Lu2Si2O7 in P41212, neutral O vacancy (site 3 of 4), 44-atom cell by DD-RSH-CAM → calculated widest gap near the Fermi level 7.343 eV, calculated gap between filled and empty levels 7.343 eV [measured: undoped Lu2Si2O7 (C2/m): optical gap = 7.15 eV (10 K, exciton peak in synchrotron VUV luminescence excitation)]
HfNiCuIn in P-3m1, Ta replacing Hf, 1 in 8 by r²SCAN+SOC → density of states within about 0.4 eV of the Fermi level 0.473 states/eV per atom
LaGaSbBi in P21, Sn substituting for Bi, 1 in 8 by r²SCAN (remark: doubtful) → substitution energy 0.3 eV
Sc8Te3Se5 in Imm2 by OFR2 (remark: doubtful: it includes the strain energy of another functional's geometry) → formation energy -1.5 eV/atom
Ta3Nb2Fe in Cmmm by MACE-MPA-0 (machine-learned potential) → formation energy 0.0 eV/atom
HgPbTe2 in P4/mmm by r²SCAN → elastic Debye temperature 142.3 K
ScAsTe, slab model of the (010) surface, about 8 Å thick (on the ordered crystal's own axes), with Sb for the outermost As by HSEsol → calculated band gap 0.0 eV
Sc4RhAu2Ag in R-3m, (10-10) surface, 6.8 Å film by N12 → density of states within about 0.2 eV of the Fermi level 0.902 states/eV per atom
Ba5Ga in P4/mmm by r²SCAN → formation energy -0.1 eV/atom
Li5ReN4 in Pmmn, (010) surface, 13.4 Å film by HSE06 → ionization potential 4.7 eV
Y5Ni2Te in Fmmm, neutral interstitial O atom, 32-atom cell by r²SCAN → density of states within about 0.4 eV of the Fermi level 0.831 states/eV per atom
CoTi2Ge2 in P4/mbm, (1 0 0) surface, 12.1 Å film by HSE06 (remark: doubtful: it includes the strain energy of another functional's geometry) → surface energy 1.9 J/m2